DFT results

r²SCAN run on CaCrSb (calcium chromium antimonide) (space group No. 129) finished: density = 4.77 g/cm³, energy above competing phases = 28 meV/atom, cohesive energy = 3.41 eV/atom
r²SCAN run on Li2CuF4 (space group C2/m) finished: energy of formation = -2.54 eV per atom
a test of r²SCAN's magnetic order (no splitting calculated) run on Gd5Ru2O12 (gadolinium ruthenium oxide) (space group No. 12) finished: mean altermagnetic splitting in HSE06 = 0.000 eV
PBEsol run on vacancy-ordered double perovskite cesium tellurium chloride finished: change of the gap with temperature near 300 K at a fixed lattice = -1.381 meV/K, electronic permittivity in PBEsol = 3.4, static permittivity in PBEsol = 7.3, mean energy of the polar phonons in PBEsol = 18 meV
PBE run on MgVO3 (magnesium vanadium oxide) (space group No. 2), spin-paired calculation finished: shear modulus = 79 GPa, Young's modulus = 201 GPa
r²SCAN+rVV10 run on CmBO3 (space group Pnma) finished: density = 8.87 g/cm³, energy above competing phases = -48 meV/atom, cohesive energy = 7.03 eV/atom
r²SCAN run on Ga6P7H3 (space group No. 1) finished: density = 3.65 g/cm³, energy above competing phases = 38 meV/atom, cohesive energy = 3.35 eV/atom
r²SCAN run on intermetallic BaRh3Pb2 (space group No. 59) finished: net moment = 0.00 μB per atom
DD-r²SCANH with spin-orbit coupling run on Na3Bi2P3O12 (space group No. 176) finished: excess of the least direct gap over the band gap by DD-r2SCANH = 0.00 eV
r²SCAN+rVV10 run on Be4Na2SiP2 (space group No. 139) finished: energy of formation = -0.29 eV per atom
r²SCAN+U run on LiVRe2O6 (space group R3) finished: net moment = 0.20 μB per atom
r²SCAN run on Lu2Mg2Co15 (space group P-3m1) finished: density = 8.52 g/cm³, energy above competing phases = 61 meV/atom, cohesive energy = 4.39 eV/atom, states at Fermi level = 0.67 per eV per atom
PBEsol run on SrAl2O4 (space group P21), compare: elements finished: volume in PBEsol = 13.62 Å³ per atom, formation energy in PBEsol = -3.083 eV per atom [experimental value: volume = 13.71 Å³/atom (diffraction), formation enthalpy = -554.98 kcal/mol, or -3.438 eV/atom (298 K)]
r²SCAN run on sodium orthovanadate (space group No. 217) finished: density = 3.05 g/cm³, energy above competing phases = 86 meV/atom, cohesive energy = 4.67 eV/atom [experimental value: Na3VO4 (cubic): density = 2.722 g/cm³]
G0W0 from r²SCAN run on lithium metaphosphate (space group No. 15) finished: calculated excess of the least direct gap over the band gap by G0W0, before the exciton = 0.11 eV
r²SCAN run on Na2Li5O2Cl3 (space group I4/mmm) finished: calculated band gap = 4.73 eV
r²SCAN+rVV10 run on CsBiHgTe3 (cesium bismuth mercury telluride) (space group No. 63) finished: density = 6.87 g/cm³, energy above competing phases = -19 meV/atom, cohesive energy = 2.51 eV/atom
r²SCAN+rVV10 run on Fe5TiNbO12 (iron titanium niobium oxide) (space group No. 146) finished: net moment = 0.26 μB per atom
r²SCAN+U run on MgMnAlO4 (magnesium manganese aluminum oxide) (space group No. 74) finished: calculated band gap = 1.02 eV
a test of r²SCAN+U's magnetic order (no splitting calculated) run on sodium hexafluoronickelate(III) (space group No. 14) finished: mean altermagnetic splitting in HSE06 = 0.000 eV
PBE run on La2Co2I (lanthanum cobalt iodide) (space group No. 194) finished: net moment = 0.00 μB per atom
HSE06 run on LiBiCl4 (space group Cmmm) finished: calculated band gap = 3.34 eV
r²SCAN run on KNaAu2S4 (space group P4/m) finished: volume = 23.2 Å³ per atom
r²SCAN+U run on TlMn3O6 (thallium manganese oxide) (space group No. 8) finished: density = 5.29 g/cm³
r²SCAN+U fit to orders, Monte Carlo run on Ni2Mg4SiO8 (space group No. 139), transition: Néel finished: Néel temperature by the fit to orders = 287 K
r²SCAN+U run on vanadium dioxide (space group No. 33) finished: spin polarisation of a current along its best direction = 0.0 %, largest altermagnetic splitting = 0.00 eV, mean altermagnetic splitting = 0.000 eV, lead of the best altermagnetic order over the best other = -16.0 meV per magnetic atom
r²SCAN+U+rVV10 fit to orders, mean field run on Cs3Mo2Cl9 (space group P-3m1), transition: Néel finished: mean-field Néel temperature by the fit to orders = 105 K
r²SCAN run on ScPt2Al (space group Pmma) finished: energy of formation = -1.20 eV per atom
r²SCAN+U run on MnPtF8 (manganese platinum fluoride) (space group No. 5) finished: largest atomic moment = 2.40 μB, magnetisation = 0.00 T, lead of parallel spins over the best other order = -1 meV per magnetic atom
r²SCAN+rVV10 run on GdPd3Te6 (space group R-3) finished: volume = 27.6 Å³ per atom
r²SCAN+U run on K2Mn3F12 (space group C2/m) finished: volume = 16.8 Å³ per atom
r²SCAN+rVV10 run on Cs2LiNbS4 (cesium lithium niobium sulfide) (space group No. 70) finished: energy of formation = -1.48 eV per atom